First-principles data

| Compound | Space group | System | Functional | Remark | E_f [eV per atom] | experiment |
|---|---|---|---|---|---|---|
| hexagonal Hf4BiAsP2 | P-6m2 | - | SG4 | doubtful: it includes the strain energy of another functional's geometry | -1.09 | - |
| Au3Zn | R-3m | - | vdW-DF-C09 | doubtful: it includes the strain energy of another functional's geometry | -0.09 | - |
| YB2C2 | I4/mcm | - | optB86b-vdW | doubtful: it includes the strain energy of another functional's geometry | -0.52 | - |
| D4-ordered AgSbTe2 | - | - | PET-OMAD-S (machine-learned potential) | - | -0.08 | AgSbTe2 (Fm-3m): formation enthalpy = -44.5 kJ/mol (298 K, EMF) |
| tetragonal CoPd2Al3 | P4/mmm | - | TM | doubtful: it includes the strain energy of another functional's geometry | -0.74 | - |
| tetragonal Cu2AgInTiSe4 | P-42m | - | HSE06 hybrid DFT | - | -0.62 | - |
| cubic HfIrCuAl | F-43m | - | r2SCAN-L | doubtful: it includes the strain energy of another functional's geometry | -0.68 | - |
| cubic Mg4HfZr3Rh4Ga4 | P-43m | - | HSE06 hybrid DFT | doubtful: it includes the strain energy of another functional's geometry | -0.66 | - |
| tetragonal Zr4N3 | I4/mmm | - | r2SCAN meta-GGA | - | -1.69 | - |
| orthorhombic WO3 | Pbcn | - | HSE06 hybrid DFT | - | -2.12 | WO3 (P21/c): formation enthalpy = -2.184 eV/atom |
| trigonal ScSiTe3 | P-31m | - | N12 | doubtful: it includes the strain energy of another functional's geometry | -0.61 | - |
| monoclinic Mg2Y2Rh4SnSi3 | Cm | - | DFT (PBEsol) | - | -0.84 | - |
| triclinic Li2Cd2In2Te5Se | P1 | - | MACE-MPA-0 (machine-learned potential) | - | -0.63 | - |
| trigonal TaVN | P3m1 | - | optPBE-vdW | doubtful: it includes the strain energy of another functional's geometry | -0.88 | - |
| tetragonal Ba2MnO4 | I4/mmm | - | r2SCAN meta-GGA | not the ground state | -2.66 | - |
| Nb5Ir4Rh | P4/mmm | - | DFT (PBEsol) | - | -0.51 | - |
| VTeSe4 | P-1 | sheet, 1 layer | rVV10 | - | -0.14 | - |
| monoclinic SnGe2Si2C | Cm | - | r2SCAN meta-GGA | - | 0.35 | - |
| Hf3S4Te2 | C2/m | sheet, 1 layer | r2SCAN+D3(BJ) | - | -1.49 | - |
| orthorhombic Ti12Hf3In | Imm2 | - | DFT (PBEsol) | - | -0.01 | - |
| orthorhombic Y7Pd2Se2 | Imm2 | - | HSE06 hybrid DFT | doubtful: it includes the strain energy of another functional's geometry | -1.12 | - |
| orthorhombic Hf4O | Fdd2 | - | HSE06 hybrid DFT | doubtful: it includes the strain energy of another functional's geometry | -1.12 | - |
| orthorhombic CdHg3SSe3 | Amm2 | - | r2SCAN meta-GGA | - | -0.36 | - |
| tetragonal Y5PdAl4 | P4/mmm | - | r2SCAN meta-GGA | - | -0.55 | - |